DFT results

Formula, Space group, System, lab value, Theory, Remark, Highest zone-center phonon frequency [cm-1]
rhombohedral Mg₃ZnGe₂O₈, No. 166, -, -, rigid-ion Morse (force field), without LO-TO splitting, 881
YScN2, P3m1, -, -, PET-MAD-S 1.6 (machine-learned potential), without LO-TO splitting, 611
tetragonal KYMo₂O₆, No. 123, -, -, MACE-MPA-0 (machine-learned potential), without LO-TO splitting, 615
cubic Ag₂O, No. 224, "biaxially strained by -1.5% in the (001) plane, cell otherwise fixed", "unstrained Ag2O (Pn-3m): highest zone-centre phonon 540 cm⁻¹ (powder, 300 K, far-infrared absorption)", GGA-PBEsol, without LO-TO splitting, 599
rhombohedral MoAg, No. 166, -, -, PET-OMat-S (machine-learned potential), without LO-TO splitting, 185
trigonal Te, No. 154, -, "highest zone-centre phonon 140 cm⁻¹ (trigonal, 300 K, Raman scattering)", GGA-PBEsol, without LO-TO splitting, 126
WRu3, Pmmm, -, -, DFT-LDA, without LO-TO splitting, 213
InGa5As6, P3m1, -, -, r2SCAN meta-GGA, without LO-TO splitting, 278
TaRu, P4/mmm, -, -, RPBE, without LO-TO splitting, 144
rock-salt YN, Fm-3m, -, -, r2SCAN meta-GGA, without LO-TO splitting, 205
HfNbC2, P4/mmm, -, -, GGA-PBE, without LO-TO splitting, 612
trigonal MgZn₃Se₂Te₂, No. 156, -, -, PET-OMat-S (machine-learned potential), without LO-TO splitting, 296